Computed values

MgCd3S2Se2 (space group Amm2), Sb substituting for Se, 1 in 8
functional: HSE
remark: doubtful
theoretical widest band gap in the vicinity of the Fermi level: 1.068 eV
M_tot per cell: 0.000 μB
largest local spin magnetic moment μ_spin: 0.000 μB

LuVO4 (space group C2/c), Se_V, substitution level 1/4
functional: GGA-PBEsol
remark: doubtful
theoretical widest band gap in the vicinity of the Fermi level: 1.079 eV
experiment: undoped LuVO4 (I41/amd): band gap 3.87 eV (luminescence excitation spectra)